According to mBEEF, Cr2Co8In5Ga (I4/mmm) has a magnetic moment of 0.70 μ_B/atom.

Experiment gives SrCrO4 (P21/c) a volume of 14.26 Å³/atom (diffraction). At the DFT-r2SCAN level, strontium chromate(VI) (SrCrO4) (Pnma, No. 62) shows a volume of 14.1 Å3/atom.

At the rev-vdW-DF2 level, AgTe2O5 (C2/c, No. 15) (-0.8% biaxial strain in the (001) plane) shows a volume of 14.9 Å3/atom.

At the LAK level, Pb3As2O8 (C2/m, No. 12) shows a computed E_gap of 3.90 eV.

According to DFT-r2SCAN, the iron palladium platinum telluride Fe2PdPtTe8 (C2/m, No. 12) (remark: doubtful: the run may have ended in a false, metastable or unconverged electronic or spin state) has a volume of 25.1 Å3/atom.

At the DFT-r2SCAN level, ordered Mg0.5Zn0.5O (R-3m, No. 166) shows a volume of 9.5 Å3/atom.

At the DFT-r2SCAN level, Pd5CuSn4 intermetallic (P4/mmm, No. 123) shows a volume of 17.4 Å3/atom.

According to DFT-HSE06, Al5PSb4 (R3m) has a computed smallest direct gap of 0.940 eV and an orientationally averaged effective hole mass (harmonic average) of 0.226 m₀.

According to TM, Mg2Ni2Ga3 intermetallic (C2/m, No. 12) has a D(E) averaged from about 0.2 eV below to about 0.2 eV above E_F of 0.302 states/eV per atom.

According to HSEsol, the manganese gallium germanide Mn6GaGe (P4/mmm, No. 123) (-1% biaxial strain in the (100) plane) has a magnetic moment of 0.99 μ_B/atom.

At the optB86b-vdW level, Ni3Zn intermetallic (I4/mmm, No. 139) shows a magnetic moment of 0.26 μ_B/atom.

At the N12 level, BaMgAgGa intermetallic (R3m, No. 160) shows a D(E) averaged from about 0.2 eV below to about 0.2 eV above E_F of 0.723 states/eV per atom and a ⟨v_F⟩ of 3.495 10⁵ m/s.